{"compound": "Zr2Ni2GaSb (zirconium nickel gallium antimonide)", "space_group": "I-42d, no. 122", "system": "(110) facet, 10.5 Å film", "method": "LDA", "calculated bandgap [eV]": 0.00}
{"compound": "ZrSnS4 (zirconium tin sulfide)", "space_group": "Imma, no. 74", "method": "HSE06@PBE", "calculated bandgap [eV]": 1.16}
{"compound": "Zr2RuGe2 (zirconium ruthenium germanide)", "space_group": "P4/mbm, no. 127", "system": "(100) facet, 6.4 Å film", "method": "PBEsol", "calculated bandgap [eV]": 0.00}
{"compound": "Sr2Au2Bi intermetallic", "system": "(110) thin film, about 14 Å thick (on the ordered crystal's own axes), with La for the outermost Sr", "method": "HSE06", "calculated bandgap [eV]": 0.00}
{"compound": "wurtzite-derived zinc titanium nitride", "system": "(010) facet, 16.2 Å film", "method": "HSE06", "calculated bandgap [eV]": 2.98}
{"compound": "TlNiO3", "space_group": "Pnma", "method": "HSE06", "calculated bandgap [eV]": 0.00}
{"compound": "BaPd2Au intermetallic", "space_group": "R-3m, no. 166", "method": "HISS", "calculated bandgap [eV]": 0.00}
{"compound": "CsKCa2Sb2", "space_group": "P4mm", "method": "HSEsol", "calculated bandgap [eV]": 2.01}
{"compound": "HfPtSe3Te", "space_group": "Cm", "method": "r²SCAN+D3(BJ)", "calculated bandgap [eV]": 0.00}
{"compound": "VMoN2", "space_group": "P-6m2", "system": "(11-20) surface, 7.0 Å film", "method": "HSE12s", "calculated bandgap [eV]": 0.00}
{"compound": "Ti4Mo3 intermetallic", "space_group": "R-3m, no. 166", "system": "(0001) facet, 12.8 Å film", "method": "HSE06", "calculated bandgap [eV]": 0.00}
{"compound": "Ti2RhC", "space_group": "R-3m", "system": "(11-20) surface, 4.4 Å film", "method": "HSE06", "calculated bandgap [eV]": 0.00}
{"compound": "Ga2TeSe", "space_group": "P63mc, no. 186", "system": "two-dimensional crystal, 1 layer", "method": "GW (G₀W₀@r²SCAN)", "calculated bandgap [eV]": 2.83, "experiment": "GaTe0.5Se0.5 (alloy, monoclinic, C2/m): band gap 1.8 eV (nanostructure, photoluminescence)"}
{"compound": "Ge4SSe3", "space_group": "Cmc21", "system": "sheet, 1 layer", "method": "HSE06", "calculated bandgap [eV]": 1.69, "experiment": "GeS0.25Se0.75 (alloy, Pnma): band gap 1.27 eV (nanostructure, diffuse reflectance)"}
{"compound": "Cr3CN", "space_group": "Cmcm", "method": "HSE06", "calculated bandgap [eV]": 0.00}
{"compound": "Sr2Cu3Al6", "space_group": "P-62m", "system": "(10-10) surface, 6.7 Å film", "method": "HSEsol+SOC", "calculated bandgap [eV]": 0.00}